Simulation summary

scheelite-type BaWO4 (I41/a, tetragonal); B3LYP (remark: without LO-TO splitting); highest zone-center phonon frequency 937 cm⁻¹ [observed: highest zone-centre phonon 926 cm⁻¹ (scheelite, single crystal, 300 K, Raman scattering)]
PdAl3(12-1) surface (P21/m, monoclinic); r²SCAN; work function 4.31 eV
Ta3Nb2(107) surface (I4/mmm, tetragonal); r²SCAN+rVV10; work function 4.45 eV
ZnInAlS4 (I-4, tetragonal); r²SCAN+rVV10; density 3.57 g/cm³; energy above competing phases 22 meV/atom; cohesive energy 3.91 eV/atom
baghdadite (Ca3ZrSi2O9); r²SCAN; shear modulus 58 GPa; Young's modulus 148 GPa
Cd2Sn2As3P(310) surface (C2, monoclinic); r²SCAN+rVV10; surface energy 0.76 J/m²
LiSnSbSe3(001) surface (P21/c, monoclinic); r²SCAN+rVV10; ionization potential 4.75 eV
AgIn2AsSe2 (Cc, monoclinic); r²SCAN; volume 28.3 Å³ per atom
Mg4TiN4 (P-1, triclinic); HSE06; net magnetic moment 0.00 μB per atom
Mn5Si3-type Ti5Si3; r²SCAN+rVV10; shear modulus 105 GPa; Young's modulus 255 GPa [observed: shear modulus 96 GPa (single crystal, Hill average of elastic constants measured by resonance), Young's modulus 234 GPa (single crystal, Hill average of elastic constants measured by resonance)]
gahnite (ZnAl2O4); HSE06 with spin-orbit coupling where it matters, at 300 K; density-of-states mass of the electrons in HSE06 0.37 mₑ
Al2BiP (I-42d, tetragonal); r²SCAN; density 4.77 g/cm³; energy above competing phases 59 meV/atom; cohesive energy 3.53 eV/atom
BaSrMgTeO6 (F-43m, cubic); r²SCAN; density 6.08 g/cm³; energy above competing phases 10 meV/atom; cohesive energy 5.01 eV/atom
NbPd2Pt(116) surface (I4/mmm, tetragonal); r²SCAN; surface energy 2.13 J/m²
Sr2Bi2O2S3 (C2/m, monoclinic); r²SCAN; formation energy -1.72 eV per atom
Pb4Hf3TiO12 (Pm); r²SCAN; hole self-trapping energy 0.11 eV; depth of the self-trapped hole's level 1.10 eV